Formula; Symmetry; Case; Theory; Remark; Result; observed
Cd3HgS2Se2; Pmm2; -; MACE-MPA-0 (machine-learned potential); -; bulk modulus B0 44 GPa; -
LaB6; Pm-3m; -; r2SCAN meta-GGA; -; "ν_VRH 0.188; longitudinal acoustic velocity (polycrystalline average) 8.860 km s⁻¹; S-wave velocity of the polycrystalline material 5.495 km s⁻¹; Debye temperature ΘD from the average sound velocity 830.9 K"; Poisson's ratio 0.2, Debye temperature 468 K (from resistivity below 300 K, all phonon modes considered)
MnCdTe2; Cm; -; DFT (PBEsol); doubtful; reciprocal of the direction-averaged inverse hole effective mass 0.380 m₀; -
Ni3Pd2CoFe2; Pmm2; -; EAM (force field); -; "Hill-averaged shear modulus GH 51.54 GPa; E_VRH 139.0 GPa"; -
Mn4WVHf2; R-3m; lattice parameters set to Ti2VWMn4 values; DFT-LDA; -; density of states N(E) averaged over approximately EF ± 0.2 eV 0.584 states/eV per atom; -
HfPt2Si; P21/m; -; DFT (PBE); -; volume 17.2 Å³ per atom; -
ordered Sn0.0625Ge0.1875Si0.75; R3m; under biaxial strain of -1.5% in the (0001) plane; GFN1-xTB (tight binding); -; calculated electronic band gap 0.00 eV; -
Bi2SeTe2; -; sheet; r2SCAN meta-GGA; doubtful; VBM depth below vacuum 6.13 eV; -
Cu4O2SeS; P2; -; PBE+D3(BJ)+U; -; density of states N(E) averaged over approximately EF ± 0.2 eV 0.401 states/eV per atom; -
MoZrTe4; P-6m2; -; DFT-LDA; -; volume 25.8 Å³ per atom; -
ReSTe; R3m; -; PBE+D3(BJ); -; "ρ 9.938 g/cm3; nearest-neighbor distance averaged over all atoms 2.502 Å; unit cell dimension a 3.199 Å; c 19.56 Å; average distance from the Re site to its 3 nearest neighbors 2.349 Å"; -
Au2Sc; I4/mmm; lattice parameters set to ScCu2 values; LAK; -; "density of states N(E) averaged over approximately EF ± 0.2 eV 0.259 states/eV per atom; mean Fermi velocity ⟨vF⟩ 6.870 10⁵ m/s"; -
CdPbSeTe; R3m; [0001] axis strained uniaxially by +1.6%; revTPSS; -; "strain energy 0.918 meV per atom; uniaxial normal stress (compression negative) 0.669 GPa"; -
SnSi2Ge3; Cc; -; r2SCAN meta-GGA; -; volume 23.5 Å³ per atom; -
NiCrLa2O6; R-3; -; r²SCAN+rVV10; doubtful: it includes the strain energy of another functional's geometry; formation enthalpy -2.94 eV/atom; -
hcp Y; -; -; DFT-LDA; -; volume 29.9 Å³ per atom; volume 33.18 Å³/atom (diffraction)
matlockite-type BaFCl; P4/nmm; -; DFT (PBE); -; reciprocal of the direction-averaged inverse hole effective mass 1.712 m₀; -
ordered W0.5Mo0.5O3; P4mm; -; DFT (PBE); -; formation enthalpy -2.03 eV/atom; -
Ti2TaNbW4; P2/m; -0.75% uniaxial strain along [100]; PET-OMat-S (machine-learned potential); -; volume 16.6 Å³ per atom; -
TaAlO4; C2/m; under biaxial strain of -1% in the (001) plane; DFT (PBEsol); -; "strain energy 3.269 meV per atom; half-trace of the in-plane stress tensor (compression negative) -4.160 GPa"; -
HfN; P63/mmc; -; DFT (PBEsol); -; formation enthalpy -2.13 eV/atom; HfN (Fm-3m): formation enthalpy -369.3 kJ/mol (298 K)
W2MoReTe8; Pm; at 4 GPa; PBE+D3(BJ); -; density of states N(E) averaged over approximately EF ± 0.4 eV 0.404 states/eV per atom; -
WGe2; I4/mmm; -; r2SCAN meta-GGA; -; minimum optical phonon frequency ω_min at the Γ point (imaginary modes negative) 168.2 cm⁻¹; -
NiAgIn; P3m1; -; DFT (PBEsol); -; density of states N(E) averaged over approximately EF ± 0.2 eV 0.494 states/eV per atom; -